Calculated properties

ErHfZnSi2 in Pmm2 by r2SCAN => average volume per atom 18.0 A^3/atom
InTi2RuO5 in P-1 by r2SCAN+U => average volume per atom 12.1 A^3/atom
HfInGa2 in P4/mmm by r2SCAN => average volume per atom 20.4 A^3/atom
HgBrF2 in P2_1/c by r2SCAN => average volume per atom 22.4 A^3/atom
Mn2GaSi in C2/m by r2SCAN => average volume per atom 14.5 A^3/atom
Sr2FeAlO5 in Ima2 by r2SCAN+U => average volume per atom 13.1 A^3/atom
CuAuSe in Pnma by r2SCAN => average volume per atom 20.1 A^3/atom
NbP2Se7 in C2/m, NSP calculation by r2SCAN+rVV10 => average volume per atom 25.2 A^3/atom
Ir2Sb3O8 in Cc, NSP calculation by r2SCAN+rVV10 => average volume per atom 12.0 A^3/atom
FePtInO5 in Pbam by r2SCAN+U => average volume per atom 11.4 A^3/atom
Hf3Te5 in P-3 by r2SCAN+rVV10 => average volume per atom 28.8 A^3/atom
Cu2Ta3NbO11 in C2/c by r2SCAN => average volume per atom 12.3 A^3/atom
Ir4B in P2_1/m by r2SCAN => average volume per atom 13.1 A^3/atom
SmPtGeBr7 in P-1 by r2SCAN+rVV10 => average volume per atom 30.6 A^3/atom
MgNiH2 in P4/mmm by r2SCAN => average volume per atom 8.4 A^3/atom
AgFeSiO4 in I-4 by r2SCAN+U => average volume per atom 14.1 A^3/atom
Ti2GeWN6 in P2_1/c by r2SCAN => average volume per atom 12.2 A^3/atom
ScMn2Ga2 in I4/mmm by r2SCAN => average volume per atom 17.0 A^3/atom
Sr6Pb2NF in P4/mmm by r2SCAN+rVV10 => average volume per atom 28.6 A^3/atom
W2RuC in P-6m2 by r2SCAN => average volume per atom 12.7 A^3/atom
Ni2Al6O11 in P-3 by r2SCAN+U => average volume per atom 8.7 A^3/atom
TaReB4 in P-6m2 by r2SCAN => average volume per atom 9.7 A^3/atom
V2MoO5 in Cc by r2SCAN+U => average volume per atom 11.0 A^3/atom
Na8ZnMn2O3F8 in P3m1 by r2SCAN+U => average volume per atom 12.4 A^3/atom
ThFeSi in I4_1md by r2SCAN => average volume per atom 20.3 A^3/atom
MgAlPO in I-4m2 by r2SCAN+rVV10 => average volume per atom 15.4 A^3/atom
NaMgAs in P4/nmm by r2SCAN => average volume per atom 22.9 A^3/atom [experiment: volume 23.18 Å³/atom (diffraction)]
Cs2PtI4Cl2 in C2/m by r2SCAN => average volume per atom 39.7 A^3/atom
NaMn2O3 in P-31m by r2SCAN+U => average volume per atom 11.6 A^3/atom
Ba2MoN2 in C2/m by r2SCAN => average volume per atom 23.9 A^3/atom
CuIrO2 in Pmmm by r2SCAN => average volume per atom 11.5 A^3/atom
Mn2WGa in Fm-3m by r2SCAN => average volume per atom 14.2 A^3/atom